DFT results

Formula, Symmetry, Case, Method, Remark, Result, lab value
Os₂ReSi₂Y, Cmmm, 1.5 GPa, optB86b-vdW, -, DOS within ~0.2 eV of EF 0.706 states/eV per atom, -
CoPtRuTi, Pmmm, -, DFT-PBE, -, DOS within ~0.2 eV of EF 1.022 states/eV per atom; average vF 3.313 10⁵ m/s, -
S₂Se₂SnTi, C2/m, -, DFT-PBEsol, -, DOS within ~0.2 eV of EF 0.299 states/eV per atom, -
O₄TiW, P4̄m2, -, DFT-r2SCAN, -, DOS within ~0.2 eV of EF 1.026 states/eV per atom; spin polarization around the Fermi energy 33.40 %; highest spin moment of any atom 0.442 μB, -
Nb₂SeTe₃, P3m1, -, PBE+D3(BJ), -, DOS within ~0.2 eV of EF 1.041 states/eV per atom, -
AlMo₆Ti, Pm3̄, +3% strain applied along the [111] axis, DFT-PBE, -, DOS within ~0.2 eV of EF 0.715 states/eV per atom; ΔE vs. the undeformed cell 7.991 meV per atom; uniaxial stress (tension positive) 5.667 GPa, -
1T-Se₂Ta, -, (0001) in-plane biaxial strain of -1.5%, r²SCAN+rVV10, -, DOS within ~0.2 eV of EF 0.472 states/eV per atom; average vF 5.654 10⁵ m/s; ΔE vs. the undeformed cell 5.541 meV per atom; mean biaxial stress (tension positive) -2.711 GPa, -
HfV3N4, R-3m, -, DFT-PBEsol, -, DOS within ~0.2 eV of EF 0.701 states/eV per atom, -
AsNbPTa, Pmm2, +0.8% strain applied along the [010] axis, DFT-PBE, -, DOS within ~0.2 eV of EF 0.145 states/eV per atom, -
CoMnSn₄, I422, -, DFT-PBEsol, not the ground state, DOS within ~0.2 eV of EF 0.726 states/eV per atom; spin polarization around the Fermi energy -34.81 %; highest spin moment of any atom 2.566 μB, -
AlC₂LuSn, P4̄m2, -, DFT-PBE, -, DOS within ~0.2 eV of EF 0.490 states/eV per atom, -
InF3, Fm-3m, on the lattice of BiF3, DFT-PBEsol, -, DOS within ~0.2 eV of EF 0.049 states/eV per atom, -
AlIn₂P₃, P3̄m1, -, DFT-PBE, -, DOS within ~0.2 eV of EF 0.480 states/eV per atom, -
N₅TiZr₄, C2/m, (001) in-plane biaxial strain of +1.5%, DFT-PBE, -, DOS within ~0.2 eV of EF 0.397 states/eV per atom; ΔE vs. the undeformed cell 7.917 meV per atom; mean biaxial stress (tension positive) 7.071 GPa, -
CN₃Ti₄, R3̄m, +1.5% biaxial (0001) strain at constant perpendicular cell length, DFT-PBEsol, -, DOS within ~0.2 eV of EF 0.379 states/eV per atom; ΔE vs. the undeformed cell 8.815 meV per atom; mean biaxial stress (tension positive) 9.867 GPa, -
Co₃RuSi₄, R3, -, DFT-PBEsol, -, DOS within ~0.2 eV of EF 0.604 states/eV per atom; spin polarization around the Fermi energy -36.76 %; highest spin moment of any atom 0.249 μB, -
MoP₄Ta₂W, P3m1, -, DFT-r2SCAN, -, DOS within ~0.2 eV of EF 0.391 states/eV per atom, -
Si₄TaTi₃, Pmmm, -, DFT-PBE, -, DOS within ~0.2 eV of EF 0.556 states/eV per atom, -
CuF₆Sn, R3̄, -, DFT-PBE, -, DOS within ~0.2 eV of EF 0.493 states/eV per atom; spin polarization around the Fermi energy -100 %; highest spin moment of any atom 0.775 μB, -
CoFe, Amm2, +2.4% biaxial (100) strain at constant perpendicular cell length, DFT-PBEsol, -, DOS within ~0.2 eV of EF 0.920 states/eV per atom; spin polarization around the Fermi energy -64.19 %; highest spin moment of any atom 2.674 μB; mean biaxial stress (tension positive) 10.89 GPa, "unstrained CoFe (Pm-3m): ordered moment = 2.9 μB (for Fe, ordered alloy, neutron diffraction and magnetometer)"
HfSi₄Ti₂Zr, Pmmm, 20 GPa, WC, -, DOS within ~0.2 eV of EF 0.500 states/eV per atom, -
MoSi₆W₂, C2/m, (001) in-plane biaxial strain of +0.75%, revPBE, -, DOS within ~0.2 eV of EF 0.087 states/eV per atom, -
NTiW, P4/nmm, -, DFT-PBEsol, -, DOS within ~0.2 eV of EF 0.802 states/eV per atom; directionally averaged bare plasma frequency 5.242 eV; free-carrier plasma energy in the ab plane 6.202 eV; free-carrier plasma energy in the c direction 2.349 eV; direction-averaged resistivity scaling figure of merit (ρ0λ) 7.866 10⁻¹⁶ Ω m²; ρ0λ within the basal plane 5.620 10⁻¹⁶ Ω m², -
Ag₂BiCo, Fm3̄m, at the lattice parameters of Ag₂CoSn, DFT-PBE, doubtful, DOS within ~0.2 eV of EF 1.172 states/eV per atom; average vF 2.098 10⁵ m/s; spin polarization around the Fermi energy -77.35 %, -
N₃NbV₂, P3̄m1, at the lattice parameters of Ti₂NbN₃, DFT-PBEsol, -, DOS within ~0.2 eV of EF 0.792 states/eV per atom, -
H₂NbSc, Pmmm, +2.4% strain applied along the [100] axis, DFT-PBEsol, -, DOS within ~0.2 eV of EF 0.485 states/eV per atom; average vF 3.106 10⁵ m/s; ΔE vs. the undeformed cell 4.232 meV per atom; uniaxial stress (tension positive) 4.653 GPa, -
α-OSn, P4/nmm, +1.6% strain applied along the [001] axis, DFT (LDA), -, DOS within ~0.2 eV of EF 0.057 states/eV per atom; ΔE vs. the undeformed cell 0.382 meV per atom; uniaxial stress (tension positive) 0.691 GPa, -
calcite-type BFeO₃, -, FM ordering, DFT-PBEsol, -, DOS within ~0.2 eV of EF 0.393 states/eV per atom; spin polarization around the Fermi energy -23.78 %; highest spin moment of any atom 3.848 μB, "BFeO3 (R-3c): ordered moment = 4.7 μB (for Fe, at 77 K)"
FeMnMo₂, P4/mmm, -, DFT-PBEsol, -, DOS within ~0.2 eV of EF 1.169 states/eV per atom; average vF 2.528 10⁵ m/s; spin polarization around the Fermi energy 19.73 %; highest spin moment of any atom 1.826 μB, -
Ag₂F, P3̄m1, -, PW91, -, DOS within ~0.2 eV of EF 0.116 states/eV per atom, -
Ga₂Hg₂SSe₃, -, 2D form, PBE+D3(BJ), -, DOS within ~0.2 eV of EF 0.539 states/eV per atom, -
IrRu, P6̄m2, (0001) in-plane biaxial strain of -1%, DFT-PBEsol, -, DOS within ~0.2 eV of EF 0.865 states/eV per atom; average vF 5.688 10⁵ m/s; ΔE vs. the undeformed cell 7.118 meV per atom; mean biaxial stress (tension positive) -8.231 GPa, -